First-principles data

[DFT-PBE] NbWS2Se2, sheet: density of electronic states g(E) within roughly 0.2 eV on either side of the Fermi level = 0.517 states/eV per atom
[PBE+rVV10L] LaFeO₃ in R3̄c, no. 167, R3̄c before relaxation: density of electronic states g(E) within roughly 0.2 eV on either side of the Fermi level = 0.536 states/eV per atom, spin polarisation in the vicinity of the Fermi level = -63.11 %, maximum site-projected spin moment = 2.628 μB; vs experimental value: LaFeO3 (Pnma): ordered moment = 4 μB (for Fe, 290 K, neutron powder diffraction)